First-principles data

When a neutral platinum-site vacancy in L11 PtCu [R-3m, rhombohedral] (32-atom host supercell) is calculated with GGA-PBE, the average outward displacement of the defect's nearest neighbors is -0.047 Å and the maximum host-atom displacement is 0.052 Å.

When zinc substituting for copper in Al5 Cu1 Ta1 W1 [P4/mmm, tetragonal] (substitution level 1/4) is calculated with PET-MAD-S 1.6 (machine-learned potential), the ΔE$_{sub}$ is -0.6 eV.

When ordered Ge$_{0.0625}$Si$_{0.9375}$ [P3m1, trigonal] is calculated with GGA-PBEsol, the cell length a is 3.841 Å and the lattice parameter c is 25.38 Å.

When F2 H1 Na3 [C2/m, monoclinic] is calculated with PET-MAD-S 1.6 (machine-learned potential), the frequency of the lowest Γ-point optical mode (negative values denote imaginary frequencies) is 146.7 1/cm.

We ran DFT-LDA on the (11-20) surface of K2ClI [R-3m] (11.4 Å film) and found that its CBM depth below vacuum is 1.9 eV.

When ordered W$_{0.5}$Mo$_{0.5}$(100) surface [Cmmm, orthorhombic] (thickness t = 7.9 Å) is calculated with GGA-PBE, the electronic DOS in a window of about ±0.2 eV centered on the Fermi energy is 1.334 states/eV per atom.

We ran r²SCAN on Ag3 Cs1 S2(100) surface [C2/m, monoclinic] (thickness t = 21.9 Å) and found that its CBM depth below vacuum is 3.4 eV.

We ran r²SCAN on Ag2 Cu1 Sn1(010) surface [Pm, monoclinic] (thickness t = 20.6 Å) and found that its theoretical energy band gap is 0.0 eV.

When α-Sn(110) surface (9.4 Å film with H-terminated surfaces) is calculated with r²SCAN, the CBM depth below vacuum is 4.1 eV.

When I1 K1(110) surface [Pm-3m, cubic] (thickness t = 9.2 Å) is calculated with PET-MAD-S 1.6+D3(BJ) (machine-learned potential), the γ$_{surf}$ is 0.2 J/m^2. Experimentally, I1 K1 (Fm-3m) has a surface energy of 0.139 J/m² ((001) face, extrapolated to 0 K, cleavage or contact angle).

When Fe1 Pd1(11-20) surface [R-3m, rhombohedral] (thickness t = 6.7 Å) is calculated with DFT-LDA, the electronic DOS in a window of about ±0.2 eV centered on the Fermi energy is 1.017 states/eV per atom, the spin polarisation near the Fermi level is -55.98 % and the largest on-site spin moment is 3.145 Bohr magnetons.

When NaCl-type ScP(001) surface (thickness t = 13.3 Å) is calculated with DFT-LDA, the theoretical energy band gap is 0.0 eV. When bulk ScP (Fm-3m) is measured, the band gap is 1.1 eV (p to d gap).

We ran GGA-PBEsol on beta′-AgCd(110) surface (thickness t = 9.4 Å) and found that its γ$_{surf}$ is 0.9 J/m^2.

We ran GGA-PBE on the (11-20) surface of BaSrF4 [R-3m] (4.3 Å film) and found that its γ$_{surf}$ is 0.4 J/m^2.

When SrMg3 [P63/mmc] is calculated with GGA-PBE, the enthalpy of mixing ΔH$_{mix}$ with respect to pure P63/mmc strontium and P63/mmc magnesium is -16.16 meV per atom.

When oxygen substituting for nitrogen (site 2 of 4) in ordered Mo$_{0.5}$W$_{0.5}$N [P3m1, trigonal] (substitution level 1/16) is calculated with GGA-PBE, the cell length a is 2.859 Å, the lattice parameter c is 11.56 Å, the doped-site bond distance d$_{avg}$, averaged over the 6 nearest neighbours is 2.248 Å and the lattice volume change on a per-atom basis is 0.430 %.

We ran GGA-PBE on the (100) surface of NaLaTi2O6 [I-42m] (10.9 Å film) and found that its γ$_{surf}$ is 0.8 J/m^2.

When GaBNSb [P3m1] is calculated with GGA-PBEsol, the electronic DOS in a window of about ±0.4 eV centered on the Fermi energy is 0.154 states/eV per atom.

We ran WC on hcp Co and found that its electronic DOS in a window of about ±0.2 eV centered on the Fermi energy is 0.849 states/eV per atom, its spin polarisation near the Fermi level is -60.39 % and its largest on-site spin moment is 1.611 Bohr magnetons. In experiments on it, the ordered moment is 1.71 μB (powder, for Co).

We ran WC on the (100) surface of LaOs2Si2 [I4/mmm] (6.3 Å film) and found that its E$_{vac}$ − E$_F$ is 3.8 eV.

When wurtzite AlN(10-10) surface (thickness t = 16.3 Å) is calculated with HSE06@PBE, the theoretical minimum direct band gap is 4.152 eV. Measurements on bulk AlN (wurtzite, P63mc) find a band gap of 6.1 eV (0 K).

When a neutral selenium-site vacancy (site 3 of 3) in Cu1 Ge1 La3 Se7 [P6$_3$, hexagonal] (24-atom host supercell) is calculated with GGA-PBE, the maximum host-atom displacement is 0.441 Å.

We ran GGA-PBE on C2 Hf3 N2 Ti1(110) surface [P4mm, tetragonal] (thickness t = 6.8 Å) and found that its γ$_{surf}$ is 1.5 J/m^2.

When ordered Mg$_{0.8}$Zn$_{0.2}$O(110) surface [I4/mmm, tetragonal] (thickness t = 6.3 Å) is calculated with GGA-PBEsol, the CBM depth below vacuum is 2.4 eV.